Simulation summary

At the PET-OMAD-S (machine-learned potential) level, trigonal ZrNb₂V₃N₆ (P3m1) (uniaxial strain ε = +2% along [0001]) shows a ΔE vs. the undeformed cell of 5.843 meV atom⁻¹ and a σ (uniaxial, tension positive) of 9.872 GPa.

According to MACE-MPA-0 (machine-learned potential), In2GaP2As (I-4m2) has an elastic stiffness c44 of 38.59 GPa, a ν_VRH of 0.307, an empirically estimated Vickers hardness of 4.266 GPa, a v_L (polycrystal) of 4.639 km s⁻¹, a transverse wave speed c_T in a polycrystalline solid of 2.446 km s⁻¹ and a Debye temperature Θ_D from the average sound velocity of 276.4 K.

At the SevenNet-l3i5 (machine-learned potential) level, hexagonal MgCo₆Ge₆ (P6/mmm) (+1% equibiaxial strain in (10-10)) shows a ΔE vs. the undeformed cell of 2.426 meV atom⁻¹ and an average in-plane stress (σ_xx + σ_yy)/2 (tensile > 0) of 2.881 GPa.

At the PBE+D3(BJ) level, monoclinic ScVCl₈ (P2) (at the lattice parameters of ScNbCl₈) shows a mean nearest-neighbour distance of 2.284 Å and a mean distance d_avg of the 6 nearest atoms from the V site of 2.292 Å.

According to PBE, tetragonal DyCo₄P₂ (P4₂/mnm) has a cell length a of 7.060 Å and a c of 3.539 Å.

At the PBE level, trigonal CuInO₂ (P3m1) (-2.25% equibiaxial strain in (0001)) shows a mean density of states in a window of roughly ±0.2 eV centred on E_F of 0.455 states/eV per atom, a Fermi-surface average of v_F of 1.854 10⁵ m/s, a ΔE vs. the undeformed cell of 8.086 meV atom⁻¹ and an average in-plane stress (σ_xx + σ_yy)/2 (tensile > 0) of -4.082 GPa.

At the PBEsol level, W2MoSi6 (C222) (+1.2% biaxial strain in the (100) plane) shows a cell length a of 4.549 Å, a b lattice parameter of 8.029 Å, a c of 6.673 Å, a crystal density of 8.615 g/cm³, a mean nearest-neighbour distance of 2.578 Å and a minimum first-shell distance around Si of 2.572 Å.

According to LDA, rhombohedral LaAgO₂ (R-3m) (uniaxial strain ε = -2% along [0001]) has a ΔE vs. the undeformed cell of 3.626 meV atom⁻¹ and a σ (uniaxial, tension positive) of -3.037 GPa.

At the PBEsol level, trigonal CaAgGaSb₂ (P3m1) (-2% equibiaxial strain in (0001)) shows a mean density of states in a window of roughly ±0.2 eV centred on E_F of 0.285 states/eV per atom, a ΔE vs. the undeformed cell of 5.751 meV atom⁻¹ and an average in-plane stress (σ_xx + σ_yy)/2 (tensile > 0) of -1.720 GPa.

At the PBE level, monoclinic In₂GeHfO₇ (Cm) (remark: doubtful) shows a directional harmonic mean hole mass ⟨1/m_h*⟩⁻¹ of 2.200 m0.

According to PBE, orthorhombic GaAlNAs (Pmm2) has a mean density of states in a window of roughly ±0.2 eV centred on E_F of 0.155 states/eV per atom and a Fermi-surface average of v_F of 4.602 10⁵ m/s.

At the PBEsol level, monoclinic MgCd₂ZnO₄ (Pm) shows an electron effective mass m* of 0.14 m0.

At the PBE level, monoclinic HgZn₇Se₄S₄ (Pm) (+1% equibiaxial strain in (001)) shows a V/N of 23 Å³/atom.

According to PBEsol, rhombohedral MgSnAs₂ (R3m) (uniaxial strain ε = -1.5% along [11-20]) has a ΔE vs. the undeformed cell of 1.020 meV atom⁻¹ and a σ (uniaxial, tension positive) of -0.799 GPa.

At the HSEsol level, orthorhombic LaScO₃ (Pnma) (+2% equibiaxial strain in (001), other strain components zero) shows a computed band gap of 5.8 eV. Experiment gives unstrained LaScO3 (Pnma) a band gap of 6.0 eV (onset of optical conductivity).

At the PBE level, Be3CuO4 (Amm2) shows a mean density of states in a window of roughly ±0.2 eV centred on E_F of 0.310 states/eV per atom, a spin polarization P close to the Fermi level of -77.61 % and a highest spin moment of any atom of 0.574 μ_B.

According to r2SCAN, orthorhombic Pb₂TiHfO₆ (Pmm2) (remark: doubtful) has a directional harmonic mean hole mass ⟨1/m_h*⟩⁻¹ of 0.577 m0.

According to PBEsol, monoclinic RuPt₂NiSi₄ (Pm) has a mean density of states in a window of roughly ±0.2 eV centred on E_F of 0.368 states/eV per atom.

At the rev-vdW-DF2 level, WMoS2Se2 (Pm) (+2% biaxial strain in the (001) plane) shows a V/N of 20 Å³/atom.

At the PBE level, BaSrMn2O6 (Fm-3m) (remark: not the ground state; doubtful) shows a mean density of states in a window of roughly ±0.2 eV centred on E_F of 0.341 states/eV per atom and a spin polarization P close to the Fermi level of 95.36 %.

At the PBEsol level, orthorhombic TaW₂ (Fmmm) (uniaxial strain ε = -1% along [100]) shows a mean density of states in a window of roughly ±0.2 eV centred on E_F of 0.437 states/eV per atom, a Fermi-surface average of v_F of 8.026 10⁵ m/s, a ΔE vs. the undeformed cell of 1.926 meV atom⁻¹ and a σ (uniaxial, tension positive) of -3.671 GPa.

According to PBE+D3(BJ), SrInGe (Pnma) has a mean density of states in a window of roughly ±0.4 eV centred on E_F of 0.350 states/eV per atom.

According to r2SCAN, CsCl-type RbBr (Pm-3m) (uniaxial strain ε = +1.5% along [110]) has a lowest Γ-point phonon frequency excluding acoustic modes (imaginary reported as negative) of 72.55 cm⁻¹.

At the PET-OMat-S (machine-learned potential) level, NbTi3O8 (C2/m) (-1% biaxial strain in the (001) plane) shows a V/N of 11 Å³/atom.